Computed values

Crystal, Space group, System, Functional, Remark, Result, experimental value
PdAg2Cu3Sn2, "Pm, No. 6", -1.6% uniaxial strain along [100], DFT (PBE), -, longest Pd bond length in the first coordination shell 3.003 Å; avg. transverse strain ε_T 0.589 %, -
hexagonal ReB2, -, +1% uniaxial strain along [1-100], DFT (PBEsol), -, lowest zone-centre optic mode frequency (negative when imaginary) 150.3 cm^-1, -
Au3CuSn4, "P2/m, No. 10", -2.4% biaxial strain in the (010) plane, PET-MAD-S 1.6 (machine-learned potential), -, atomic volume 21.4 Å³ per atom, -
AgCu2Al3, "Fmm2, No. 42", -, vdW-DF-C09, -, atomic volume 14.8 Å³ per atom, -
MnBO3, R-3, -, MACE-MPA-0 (machine-learned potential), -, bulk modulus K 130 GPa, -
WSSe, "P-3m1, No. 164", +0.75% uniaxial strain along [11-20], PBE+D3(BJ), -, lattice parameter a 3.219 Å; unit cell dimension c 12.46 Å; mass density 8.723 g/cm³; mean nearest-neighbour distance 2.450 Å; minimum first-shell coordination distance d_min of S 2.411 Å; longest S bond length in the first coordination shell 2.417 Å, -
Cu3TeS3Cl, "R3m, No. 160", "+1% biaxial strain in the (11-20) plane, other dimensions held", HSEsol, -, computed band gap E_g 1.59 eV, -
Ru2Rh, "Cmcm, No. 63", -1% biaxial strain in the (100) plane, DFT (r2SCAN), -, atomic volume 13.4 Å³ per atom, -
willemite-II Si3N4, "I-43d, No. 220", "+2% uniaxial strain along [111], other dimensions held", DFT (PBEsol), -, mean nearest-neighbour distance 1.753 Å; minimum first-shell coordination distance d_min of N 1.752 Å; longest N bond length in the first coordination shell 1.765 Å, -
ThGeO4, "I41/a, No. 88", -, DFT (LDA), doubtful, hole conductivity effective mass (directional harmonic mean) 1.679 m_0, -
Ni3Sn4, C2/m, +0.5% biaxial strain in the (001) plane, SevenNet-0 (machine-learned potential), -, atomic volume 18.4 Å³ per atom, unstrained Ni3Sn4 (C2/m): volume = 17.86 Å³/atom (diffraction)
Ta2WMoC4, "Amm2, No. 38", -, PET-OMat-S (machine-learned potential), -, lowest zone-centre optic mode frequency (negative when imaginary) 143.2 cm^-1, -